Simulation summary

| Formula | Symmetry | Case | measured | Functional | Volume [Å³/atom] |
|---|---|---|---|---|---|
| Cd$_6$S$_3$Se$_2$Te | P31m, no. 157 | +3% [1$\bar{1}$00] uniaxial strain | - | LDA | 27.0 |
| ordered Ti$_{0.5}$Zr$_{0.5}$N | P$\bar{6}$m2, no. 187 | - | - | PBE | 11.0 |
| L12 PdCu$_3$ | - | under biaxial strain of +1% in the (111) plane | unstrained PdCu3 (Pm-3m): volume = 12.56 Å³/atom (diffraction) | WC | 12.5 |
| TeMoO$_6$ | Pmm2, no. 25 | pressurized to 6 GPa | - | PET-OMat-S (machine-learned potential) | 13.5 |
| ordered Mg$_{0.5}$Zn$_{0.5}$O | P3m1, no. 156 | under biaxial strain of +1% in the (0001) plane | - | PBEsol+D3 | 11.8 |
| LiRuIn$_2$ | Fm$\bar{3}$m, no. 225 | under biaxial strain of +4.5% in the (110) plane | unstrained LiRuIn2 (Fm-3m): volume = 16.69 Å³/atom (diffraction) | LDA | 17.1 |
| NbZrTi$_2$Si$_8$ | Amm2, no. 38 | - | - | r2SCAN | 15.0 |
| Sr$_6$Ru$_2$ZnO$_{12}$ | C2/m, no. 12 | - | - | PBEsol | 13.5 |
| half-Heusler MgAuSn | F-43m | - | volume = 21.95 Å³/atom (diffraction) | PBEsol | 22.4 |
| TiSi2O6 | C2 | - | - | PBE | 15.3 |
| ordered Ti$_{0.25}$Zr$_{0.75}$O$_2$ | I4/mmm, no. 139 | - | - | PET-MAD-S 1.6+D3(BJ) (machine-learned potential) | 10.4 |
| CuCo$_4$Ni$_3$ | P$\bar{4}$m2, no. 115 | - | - | PBE | 11.0 |
| SiSSe | P3m1, no. 156 | - | - | PET-MAD-S 1.6+D3(BJ) (machine-learned potential) | 19.6 |
| CoNiO2 | R-3m | - | - | PBE | 9.3 |
| β-Sn | I41/amd | - | volume = 27.05 Å³/atom (diffraction) | PBE | 28.4 |
| Hg$_5$Zn$_3$S$_7$Se | P3m1, no. 156 | under biaxial strain of -1% in the (11$\bar{2}$0) plane | - | PBE | 24.6 |